Computed values

Task: estimate the GW (G₀W₀@PBE) result for AlInScN$_3$ (Imm2) (-1.5% uniaxial strain along [001]).
Answer: calculated E$_g$ 3.2 eV

When ZrGa3 (I4/mmm) is measured, a = 3.971, c = 8.729 Å (diffraction).
Task: estimate the GGA-PBEsol result for ZrGa3 (I4/mmm).
Answer: ρ 7.398 g cm⁻³, average nearest-neighbour interatomic distance 2.731 Å, lattice parameter a 3.863 Å, c 9.039 Å and average Zr-site bond length (12 nearest neighbors) 2.892 Å

Q: What does GGA-PBEsol give for SnSi3 (P-4m2) (+1% biaxial strain in the (110) plane)?
A: The volume is 23 Å3/atom.

Q: What does GGA-PBE give for SrBaGe$_2$S$_6$ (P$\bar{6}$m2)?
A: The volume is 24 Å3/atom.

Task: estimate the BLYP result for ZrHfAl$_4$C$_5$ (R3m) (at 4.5 GPa).
Answer: mean density of states in a window of roughly ±0.4 eV centred on E$_F$ 0.150 states/eV per atom

Task: estimate the GGA-PBE result for V$_2$AgLiO$_4$ (P2/m).
Answer: ρ 4.898 g cm⁻³, average nearest-neighbour interatomic distance 1.982 Å, lattice parameter a 5.074 Å, length of lattice vector b 3.087 Å, c 6.320 Å and β angle of the conventional unit cell 106.0 deg

In the lab, Co (Fm-3m) shows a bulk modulus of 187 GPa (fcc).
Q: What does SevenNet-l3i5 (machine-learned potential) give for Co (Fm$\bar{3}$m)?
A: The bulk elastic modulus is 100 GPa.

Task: estimate the PBE+D3(BJ) result for AgH$_4$SbO$_4$ (P2/m) (remark: doubtful).
Answer: reciprocal of the direction-averaged inverse hole effective mass 1.634 m_0

In the lab, SiO2 (P42/mnm) shows an optical gap of 8.75 eV (single crystal, 290 K, optical absorption threshold).
Q: What does PBEsol+D3 give for SiO$_2$ (I4$_1$/amd)?
A: The calculated minimum direct band gap is 6.702 eV.

Q: What does GGA-PBE give for BaBC$_7$ (Amm2)?
A: The mean density of states in a window of roughly ±0.2 eV centred on E$_F$ is 0.220 states/eV per atom.

Q: What does B3LYP give for Mo2S3Te (P3m1) (-1.5% uniaxial strain along [0001])?
A: The calculated minimum direct band gap is 1.758 eV.

Q: What does PET-OMAD-S (machine-learned potential) give for Pt$_2$Cd (Fd$\bar{3}$m)?
A: The arithmetic mean of the Voigt and Reuss shear moduli is 47.05 GPa, the isotropic Young's modulus in the Voigt–Reuss–Hill (VRH) scheme is 130.0 GPa, the elastic constant C$_{11}$ is 219.6 GPa, the elastic constant C$_{12}$ is 165.2 GPa, the elastic constant C$_{44}$ is 67.90 GPa and the ν$_H$ is 0.382.

Task: estimate the GGA-PBE result for delta3-MoN (-0.75% biaxial strain in the (0001) plane).
Answer: mean density of states in a window of roughly ±0.4 eV centred on E$_F$ 0.411 states/eV per atom, strain-induced change in total energy 2.449 meV atom⁻¹ and mean in-plane stress (negative in compression) -4.655 GPa

Task: estimate the EAM (force field) result for Co2PtNi (P4/mmm) (remark: without LO-TO splitting).
Answer: highest optical phonon frequency at Γ 282 cm⁻¹

Task: estimate the PBE+D3(BJ) result for W2S3Se (P3m1).
Answer: lattice parameter a 3.184 Å, c 24.59 Å, ρ 8.349 g cm⁻³ and average nearest-neighbour interatomic distance 2.430 Å

Q: What does GGA-PBEsol give for Sn5Si9 (Imm2)?
A: The ρ is 4.085 g cm⁻³, the average nearest-neighbour interatomic distance is 2.482 Å, the lattice parameter a is 4.058 Å, the length of lattice vector b is 4.128 Å, the c is 41.06 Å and the average Sn-site bond length (4 nearest neighbors) is 2.676 Å.

Task: estimate the LDA result for Si$_3$C$_2$Ge (P6$_3$mc).
Answer: volume 13 Å3/atom

Q: What does PET-OMat-S (machine-learned potential) give for AlScYN$_3$ (Cm) (remark: without LO-TO splitting)?
A: The highest optical phonon frequency at Γ is 679 cm⁻¹.

Q: What does LDA give for hexagonal Pd$_2$Si (-3% biaxial strain in the (0001) plane, other dimensions held)?
A: The average nearest-neighbour interatomic distance is 2.376 Å, the minimum first-shell coordination distance d$_{min}$ of Si is 2.324 Å and the first-shell Si bond distance (max.) is 2.564 Å.

Q: What does MACE-MPA-0 (machine-learned potential) give for Cd$_2$As$_2$O$_7$ (Fd$\bar{3}$m)?
A: The polycrystalline longitudinal sound velocity is 6.727 km/s, the isotropic aggregate V$_S$ is 3.670 km/s and the elastic Debye temperature θ$_D$ is 544.4 K.

Task: estimate the rVV10 result for InSc$_2$N$_3$ (Immm).
Answer: calculated minimum direct band gap 1.629 eV

As measured, PtTe2 (P-3m1) has a density of 10.16 g/cm³ (moncheite) and a = 4.018, c = 5.212 Å (CdI2 type).
Task: estimate the r2SCAN+rVV10 result for moncheite (PtTe$_2$).
Answer: ρ 9.945 g cm⁻³, average nearest-neighbour interatomic distance 2.704 Å, lattice parameter a 4.046 Å, c 5.302 Å and average Te-site bond length (3 nearest neighbors) 2.704 Å

Q: What does GGA-PBEsol give for GaSb (I$\bar{4}$m2) (-2.25% uniaxial strain along [110])?
A: The softest optical mode frequency at q = 0 (negative if unstable) is 56.00 cm⁻¹.

Q: What does HSE06@PBE give for CsSrCl3 (Cmcm) (+1.5% biaxial strain in the (100) plane, other dimensions held)?
A: The calculated E$_g$ is 6.7 eV.